DFT results

When C₂Fe₅Ni in C2, No. 5 is calculated with PBE (remark: doubtful: it includes the strain energy of another functional's geometry), the enthalpy of mixing ΔH_mix from the R3̄c end members Ni₃C and Fe₃C is 19.04 meV/atom.
When the dimolybdenum nitride(112̄0) surface in R3̄m, No. 166 (4.4 Å film) is calculated with PBE, the mean NN distance is 1.990 Å, the extent of the slab's atomic coordinates along the surface normal is 3.357 Å and the shortest interatomic distance is 1.954 Å.
When the In₂MgSb(010) surface in Cm, No. 8 (6.2 Å film) is calculated with PBE+D3(BJ) (remark: doubtful: it includes the strain energy of another functional's geometry), the surface energy σ is 0.64 J m⁻².
We ran AM05 on a neutral C interstitial defect (Cᵢ) in CdInSc₆ in P6̄m2, No. 187 (24-atom cell, from the pure elements) (remark: doubtful: it includes the strain energy of another functional's geometry) and found that its defect formation enthalpy ΔH_f is -1.94 eV.
When ordered Al₀.₂₅Ga₀.₇₅P in P4̄3m, No. 215 is calculated with PBEsol, the highest zone-center phonon frequency of the computed cell is 428.2 cm⁻¹ and the enthalpy of mixing ΔH_mix from the F4̄3m end members AlP and GaP is 1.985 meV/atom.
When the (110) surface of HfSiO4 in I41/amd (4.7 Å film) is calculated with r²SCAN+D3(BJ)-ATM, the ionization potential is 8.16 eV.
When the (001) surface of RuNiGe2 in P21 (9.5 Å film) is calculated with PBEsol, the electronic density of states near the Fermi level (within about 0.2 eV) is 0.593 states/eV per atom.
We ran PBE on the LaNbO₈Si₂(100) surface in I4̄m2, No. 119 (7.0 Å film) and found that its surface energy σ is 0.38 J m⁻².
We ran PBEsol on neutral antisite Pb on the Sn sublattice (Pb_Sn) in PbSnTe₂ in Cmmm, No. 65 (under -1% of biaxial strain in the (110) plane ({100} on the underlying cubic axes), 32-atom cell) and found that its mean radial displacement of the defect's first coordination shell (positive outward) is 0.037 Å and its largest host-atom relaxation distance is 0.039 Å.
We ran HSE06@PBE on the B2 potassium chloride(110) surface (8.1 Å film) and found that its CBM depth below vacuum is 1.17 eV. Measurements on KCl (Fm-3m) find an electron affinity of 0.6 eV (published photoelectric threshold minus luminescence-excitation gap).
We ran PET-MAD-S 1.6 (machine-learned potential) on the (11-20) surface of CaAgAs in P63/mmc (6.6 Å film) and found that its surface energy σ is 0.94 J m⁻².
When copper indium oxide in P3m1, No. 156 is calculated with SevenNet-0 (machine-learned potential), the volume is 14.2 Å³ per atom. As measured, CuInO2 (R-3m) has a volume of 13.60 Å³/atom (diffraction).
When the (100) surface of TiVGe2Si2 in C2 (4.2 Å film) is calculated with revPBE, the electronic density of states near the Fermi level (within about 0.2 eV) is 0.552 states/eV per atom.
We ran HSE06@PBE on a sheet of Janus SnSSe in P3m1 (3 layers) and found that its theoretical energy gap is 1.27 eV. Experiment gives SnSSe (alloy, P-3m1) a band gap of 1.59 eV (nanostructure, diffuse reflectance).
When the GdRbS₂(112̄0) surface in R3̄m, No. 166 (8.1 Å film) is calculated with PBEsol, the surface energy σ is 0.63 J m⁻².
When the Al₃Cu₂(010) surface in C2/m, No. 12 (4.4 Å film) is calculated with PBEsol, the electron work function is 4.09 eV.
When the BeO₂Zn(110) surface in I4̄2d, No. 122 (4.6 Å film) is calculated with PBE, the theoretical min. direct gap is 2.796 eV.
When neutral antisite Mo on the W sublattice (Mo_W) in Mo₃S₇SeW in P3m1, No. 156 (48-atom cell) is calculated with GFN1-xTB (tight binding), the theoretical largest energy gap near the Fermi level is 0.409 eV and the theoretical energy of the lowest unoccupied state relative to the highest occupied state is 0.409 eV.
We ran PET-MAD-S 1.6 (machine-learned potential) on CdInGaS4 in Ama2 and found that its volume is 24.8 Å³ per atom. In the lab, CdInGaS4 (P3m1) shows a volume of 24.13 Å³/atom (diffraction).
When the (010) surface of SiGe in Cm (6.0 Å film, hydrogen-capped) is calculated with BLYP, the theoretical min. direct gap is 1.570 eV.
When MgScAlO4 in R3m is calculated with PBEsol, the theoretical min. direct gap is 4.291 eV.
When the CdHgSTe(112̄0) surface in R3m, No. 160 (8.7 Å film) is calculated with LDA (remark: doubtful: it includes the strain energy of another functional's geometry), the surface energy σ is 0.27 J m⁻².
We ran HSE06 on the (11-20) surface of Al2PAs in P3m1 (11.9 Å film) and found that its CBM depth below vacuum is 3.63 eV.
When the IrO₄Ti(010) surface in Cmmm, No. 65 (9.7 Å film) is calculated with MACE-MPA-0 (machine-learned potential), the surface energy σ is 0.60 J m⁻².
We ran PBE+D3(BJ) on an atomically thin sheet of Mo₃S₄Te₂ in Cm, No. 8 (1 layer) and found that its energy of cleavage is 0.60 J m⁻².
When TaW2N3 in P-6m2 is calculated with PBE, the electronic density of states near the Fermi level (within about 0.4 eV) is 0.457 states/eV per atom.
We ran WC on BiFeO₆SbSc in R3, No. 146 and found that its net spin moment is 0.50 μB/atom.
When an atomically thin sheet of S₃SeSnTa in Pm, No. 6 (2 layers) is calculated with r²SCAN+D3(BJ), the electronic density of states near the Fermi level (within about 0.2 eV) is 0.387 states/eV per atom.
When HfN₈Nb₄Zr₃ in P6̄m2, No. 187 is calculated with PBEsol, the volume is 11.0 Å³ per atom.
We ran SevenNet-0 (machine-learned potential) on Al12P9SbAs2 in Cm and found that its enthalpy of formation is -0.57 eV per atom.
When an atomically thin sheet of LaTbTe₆ in Amm2, No. 38 (1 layer) is calculated with PBE+D3(BJ) (remark: not the ground state), the enthalpy of formation is -0.96 eV per atom.
When the AsLiMn(100) surface in P4/nmm, No. 129 (3.8 Å film) is calculated with PBEsol (remark: not the ground state), the mean NN distance is 2.397 Å, the extent of the slab's atomic coordinates along the surface normal is 2.300 Å and the shortest interatomic distance is 2.317 Å.